| compound | space group | case | method | remark | result | experimental value |
|---|---|---|---|---|---|---|
| Ag2NiO2 | C2/m | - | r²SCAN | - | volume 12 Å3/atom | volume = 11.82 Å³/atom (diffraction) |
| Sc3Hf2B4N3 | P63mc, no. 186 | (0001) surface | r²SCAN | - | specific surface energy 3.0 J m⁻² | - |
| aluminum orthoarsenate | P2/c, no. 13 | (010) surface | r²SCAN | - | ionization energy (IE) calculated with a semilocal XC functional 9.20 eV; electron affinity Eea calculated with a semilocal XC functional 5.75 eV | - |
| LiNdS2 | R-3m, no. 166 | - | r2SCAN+rVV10 | - | formation energy per atom -2.0 eV/atom | - |
| MgNiTi3SnO10 | P2/m, no. 10 | - | HSE06 | - | largest local moment 1.70 μ_B; magnetization 0.00 T; E(lowest non-FM order) − E(FM) -2 meV per magnetic atom | - |
| NaBaCuSe2 | Fddd, no. 70 | (013) surface | r²SCAN | - | specific surface energy 0.3 J m⁻² | - |
| NiCu8P3 | P63, no. 173 | (0001) surface | r²SCAN | on the first side of (0001), next to Ni | r²SCAN barrier height Eb for dissociative chemisorption of gaseous H2 0.52 eV; DFT-r2SCAN reaction barrier for H2 dissociation from the adsorbed molecular precursor 0.71 eV; r2SCAN saddle-point energy for H2 dissociation 0.52 eV | - |
| ordered MoGe0.75Si1.25 | P4/nmm, no. 129 | compare: mixture | LDA against the same mixture relaxed again | - | ΔE_LDA vs. competing-phase mixture 7 meV per atom | - |
| Mg3B4 | P63/mmc, no. 194 | - | r²SCAN | - | density ρ 2.44 g cm⁻³; E_hull (compound itself excluded from the hull) 5 meV per atom; E_coh 4.42 eV/atom; electronic density of states at the Fermi level N(EF) 0.23 per eV per atom | - |
| Ni4ZnGe3 | R3 | - | r²SCAN | - | net spin moment 0.0 μ_B/atom | - |
| Cu6Ge | R-3m, no. 166 | (01-18) surface | r²SCAN | - | specific surface energy 1.5 J m⁻² | - |
| Lu2ReRu3 | P63/mmc, no. 194 | helium in an interstitial position | r²SCAN | - | change in total cell magnetisation on addition of one helium atom 0.00 μ_B | - |
| AcSBr | R-3m, no. 166 | - | r2SCAN+rVV10 | - | volume 32 Å3/atom | - |
| RhBi4 | Im-3m, no. 229 | (100) surface | r²SCAN | perhaps lowered by a distortion | specific surface energy 0.1 J m⁻² | - |
| MoReN | P63mc | - | r²SCAN | - | shear modulus 208 GPa; E-modulus 528 GPa | - |
| BaFe8CoSi4 | I4/mcm, no. 140 | - | r²SCAN | the magnetic order is undecided | net spin moment 1.6 μ_B/atom | - |